Calculated properties

formula; symmetry; case; theory; result; observed
BiF3; Cmcm, No. 63; -; rev-vdW-DF2; computed smallest direct gap 4.872 eV; -
β-NaFeO2-type MgSiN2; -; -; r2SCAN meta-GGA; computed smallest direct gap 5.226 eV; MgSiN2 (Pna21): smallest direct gap = 6.35 eV (film, optical transmittance)
C10H12O8; P-1, No. 2; under 6 GPa; r2SCAN+D3(BJ); computed smallest direct gap 3.210 eV; -
CaTiO3; P4/mbm, No. 127; -; N12-SX; "computed smallest direct gap 3.732 eV; median energy of the optical transitions 7.850 eV"; CaTiO3 (orthorhombic perovskite, Pnma): smallest direct gap = 3.5 eV (Gamma-Gamma, approximate)
Ba2AlNbO6; Fm-3m, No. 225; -; LAK; computed smallest direct gap 3.705 eV; -
C15H15N3O2; P-1, No. 2; under 3 GPa; vdW-DF2; computed smallest direct gap 1.325 eV; -
Cu2ZnSiTe3S; Pc, No. 7; -; HSE06 hybrid DFT; computed smallest direct gap 1.274 eV; -
Cs2KYBr6; Fm-3m, No. 225; +1.2% (001) biaxial strain; B3PW91; computed smallest direct gap 5.857 eV; -
Cs2Rb2KCuSb2; R-3m, No. 166; -2% (10-10) biaxial strain; evGW0@r2SCAN; computed smallest direct gap 1.931 eV; -
In5GaP4Sb2; Cm, No. 8; (001)-plane biaxial strain: +1.6%, cell clamped out of plane; HSE06 hybrid DFT; computed smallest direct gap 0.353 eV; -
C18H4I4N4S4; P-1, No. 2; under 2 GPa; r2SCAN+SOC; computed smallest direct gap 1.494 eV; -
N-Nb2O5; -; +3% (100) biaxial strain; DFT (PBEsol); computed smallest direct gap 1.875 eV; unstrained Nb2O5 (orthorhombic, Pbam): band gap = 3.5 eV
C7H3F2As; P2_1/m, No. 11; -; vdW-DF2; computed smallest direct gap 2.286 eV; -
MgSbTe2I; C2/m, No. 12; -; DFT (PBEsol); computed smallest direct gap 1.336 eV; -
Na2CN2; C2/m, No. 12; (001)-plane biaxial strain: +2%, cell clamped out of plane; TASK; computed smallest direct gap 5.771 eV; -
KInO2; R-3m, No. 166; -; ωB97X; computed smallest direct gap 6.804 eV; -